DFT results

compound	symmetry	case	functional	cell volume per atom [Å^3/atom]	lab value
Zn₄SiGe₃As₈	C2, no. 5	-	r²SCAN	22	-
CsIO₃	R3m, no. 160	-	GGA-PBEsol	20	volume = 20.37 Å³/atom (296 K, diffraction)
Si₃NbC₂N₂	R3m, no. 160	-	PET-OMat-S (machine-learned potential)	9	-
Ti₅Zn₃	Cmmm, no. 65	-	r²SCAN	16	-
MnCr₂Co₅	Cmmm, no. 65	-	r²SCAN	10	-
K2CdSiTe4	I-42m	-	PET-MAD-S 1.6 (machine-learned potential)	33	-
RhBO₃	R-3c, no. 167	-	LDA	9	-
ScRhCoSi₂	I-4m2, no. 119	-	SevenNet-0 (machine-learned potential)	15	-
scheelite LiLuF₄	-	started as C2/c	SevenNet-0+D3(BJ) (machine-learned potential)	11	-
Ti₁₀ON	P-1, no. 2	-1% uniaxial strain along [001]	PET-OMat-S (machine-learned potential)	15	-
Ca₂MgPt₄Ge₃	P-4m2, no. 115	-	PET-OMat-S (machine-learned potential)	19	-
V5Se2S2	C2/m	+2.4% biaxial strain in the (001) plane	PET-OMat-S (machine-learned potential)	16	-
Ca2Co3Cd	R-3m	spins parallel	r²SCAN	18	-
NaSrZrBiO₆	F-43m, no. 216	-	MACE-MPA-0 (machine-learned potential)	15	-
PbSn4Te5	C2/m	-	GGA-PBEsol	32	-
Ta₂Nb₃Hg	Cmmm, no. 65	-	r²SCAN+rVV10	18	-
Ba2AuCuAs2	P-6m2	at 4 GPa	r²SCAN	25	-
hexagonal La₂O₃	-	+2% biaxial strain in the (11-20) plane	PET-OMat-S (machine-learned potential)	17	unstrained La2O3 (Ia-3): volume = 18.62 Å³/atom (diffraction)
Ta₄IrCu₃	Pmmm, no. 47	+2.25% uniaxial strain along [010]	HISS+SOC	15	-
ordered Zn₀.₅Hg₀.₅Se	P-4m2, no. 115	-	Stillinger-Weber (force field)	25	-
CH₇N₇O₄	Pc, no. 7	at 1 GPa	rVV10	9	CH7N7O4 (Pc) at ambient pressure: volume = 9.59 Å³/atom (293 K, diffraction)
Ti₆In₂C	Fm-3m, no. 225	-	MACE-MPA-0 (machine-learned potential)	16	-
Y2TeS	R-3m	-	r²SCAN	25	-
Pb3Zn2S2Te3	Imm2	-	r²SCAN	34	-
In₇N₃Sb₂As₂	P1, no. 1	at 2 GPa	GGA-PBEsol	22	-
Ag2Al2S2TeSe	P1	P1 order with 67% unlike pairs	PET-OMat-S (machine-learned potential)	25	-
Hf2ZrNi4Si4	Immm	+2% uniaxial strain along [001]	r²SCAN	14	-
Mg₂Pb₃GeSn₂Te₈	C2/m, no. 12	-	HSE	31	-
V₂Pt₃Zn	P4/mmm, no. 123	+0.8% biaxial strain in the (110) plane	GGA-PBEsol	14	-
Ba₃Cr₂O₈	R-3m, no. 166	-	LDA	15	volume = 15.68 Å³/atom (296 K, diffraction)
Ti₄Al₂CN	P-31m, no. 162	at 20 GPa	PET-OMAD-S (machine-learned potential)	12	-
Cd₃Zn₄SSe₆	Cm, no. 8	-	HSE	25	-